HSE06+D3 run on α-molybdic anhydride finished: Heyd–Scuseria–Ernzerhof (HSE06) bulk modulus B = 51 GPa, G_HSE06 = 45 GPa, modulus of elasticity (HSE06) = 103 GPa
HSE06+D3 run on Tl4In2TeSe4 in Cmc21 finished: Heyd–Scuseria–Ernzerhof (HSE06) bulk modulus B = 23 GPa, G_HSE06 = 10 GPa, modulus of elasticity (HSE06) = 27 GPa, mean sound velocity v_m = 1.33 km/s, minimum single-crystal shear modulus G_min = 5.8 GPa
HSE06+D3 run on CuSiO3 (copper(II) metasilicate) in Pmma finished: Heyd–Scuseria–Ernzerhof (HSE06) bulk modulus B = 58 GPa, G_HSE06 = 33 GPa, modulus of elasticity (HSE06) = 83 GPa
hybrid DFT (HSE06) run on chrysoberyl (beryllium aluminium oxide) finished: Heyd–Scuseria–Ernzerhof (HSE06) bulk modulus B = 238 GPa, G_HSE06 = 163 GPa, modulus of elasticity (HSE06) = 397 GPa; vs measured: bulk modulus = 242 GPa (olivine, single crystal, 300 K, isothermal, K' fixed at 4, natural sample, high-pressure X-ray diffraction), shear modulus = 158.58 GPa (olivine, 298 K, Hill average from single-crystal constants, ultrasonic pulse), Young's modulus = 446 GPa
hybrid DFT (HSE06) run on SiB10P10 in I41md finished: Heyd–Scuseria–Ernzerhof (HSE06) bulk modulus B = 169 GPa, G_HSE06 = 166 GPa, modulus of elasticity (HSE06) = 374 GPa
hybrid DFT (HSE06) run on hexagonal titanium diboride finished: Heyd–Scuseria–Ernzerhof (HSE06) bulk modulus B = 274 GPa, G_HSE06 = 280 GPa, modulus of elasticity (HSE06) = 626 GPa; vs measured: bulk modulus = 237 GPa, shear modulus = 255 GPa (polycrystal, 293 K, evaluated trend of published measurements), Young's modulus = 570 GPa (ceramic, commercial tile, manufacturer's static value)
hybrid DFT (HSE06) run on TiWO4 in P21/c finished: Heyd–Scuseria–Ernzerhof (HSE06) bulk modulus B = 257 GPa, G_HSE06 = 114 GPa, modulus of elasticity (HSE06) = 297 GPa
HSE06+D3 run on Tl4In2Se5 in P31m finished: Heyd–Scuseria–Ernzerhof (HSE06) bulk modulus B = 27 GPa, G_HSE06 = 5 GPa, modulus of elasticity (HSE06) = 15 GPa, mean sound velocity v_m = 0.97 km/s, minimum single-crystal shear modulus G_min = 2.8 GPa
hybrid DFT (HSE06) run on CaCd7Al4As4S8 in R3m finished: Heyd–Scuseria–Ernzerhof (HSE06) bulk modulus B = 62 GPa, G_HSE06 = 22 GPa, modulus of elasticity (HSE06) = 58 GPa
hybrid DFT (HSE06) run on CdBr2 (cadmium dibromide) in Pa-3 finished: Heyd–Scuseria–Ernzerhof (HSE06) bulk modulus B = 44 GPa, G_HSE06 = 12 GPa, modulus of elasticity (HSE06) = 33 GPa
hybrid DFT (HSE06) run on rock-salt CrN in Fm-3m finished: Heyd–Scuseria–Ernzerhof (HSE06) bulk modulus B = 277 GPa, G_HSE06 = 210 GPa, modulus of elasticity (HSE06) = 504 GPa; vs measured: bulk modulus = 257 GPa (powder, 300 K, synchrotron X-ray diffraction in a large-volume press), Young's modulus = 400 GPa (B1-NaCl)
HSE06+D3 run on Ag3CuTeS in I213 finished: Heyd–Scuseria–Ernzerhof (HSE06) bulk modulus B = 58 GPa, G_HSE06 = 13 GPa, modulus of elasticity (HSE06) = 36 GPa, mean sound velocity v_m = 1.46 km/s, minimum single-crystal shear modulus G_min = 8.6 GPa